First-principles data

Calculations on GaRhO₄ (P2₁/c) with r2SCAN yield an atomic volume of 10 Å3/atom.
With r2SCAN, we obtain for Ca2NiIr3Sn4 (P-4m2) an atomic volume of 21 Å3/atom.
Calculations on Ba₂AuGaP (P2₁/m) with r²SCAN+rVV10 yield an atomic volume of 30 Å3/atom.
With r2SCAN, we obtain for RbNaSnF₆ (P3̄1c) an atomic volume of 19 Å3/atom. In the lab, RbNaSnF6 (Pbcn) shows a volume of 16.30 Å³/atom (diffraction).
Calculations on TiVW₂ (Immm) with r2SCAN yield an atomic volume of 15 Å3/atom.
Calculations on Ag₁₂Al₃Sn (P4/mmm) with r2SCAN yield an atomic volume of 17 Å3/atom.
With r2SCAN, we obtain for BaAuGe2 (Cmcm) an atomic volume of 26 Å3/atom.
Calculations on ordered Mg₀.₂Zn₀.₈Pd (P4/mmm) with r2SCAN yield an atomic volume of 14 Å3/atom.
With r²SCAN+U, we obtain for LaYCr₂O₈ (I4̄m2) an atomic volume of 14 Å3/atom.
With r²SCAN+rVV10, we obtain for Sr₃SbCl₃ (Pm3̄m) an atomic volume of 35 Å3/atom.
With r2SCAN, we obtain for Gd₃CCl₃ (I4₁32) an atomic volume of 22 Å3/atom. When it is measured, the volume is 22.09 Å³/atom (diffraction).
Calculations on W₄Ir₅Ga (P4/mmm) with r2SCAN yield an atomic volume of 15 Å3/atom.
Calculations on Ba3Al(BO3)3 (R-3) with r2SCAN yield an atomic volume of 13 Å3/atom.
Calculations on TlBrF (Pm) with r²SCAN+rVV10 yield an atomic volume of 25 Å3/atom.
Calculations on Y₃SbO₇ (P1̄) with r2SCAN yield an atomic volume of 13 Å3/atom.
Calculations on Tl₃WF₇ (R3m) with r²SCAN+U yield an atomic volume of 19 Å3/atom.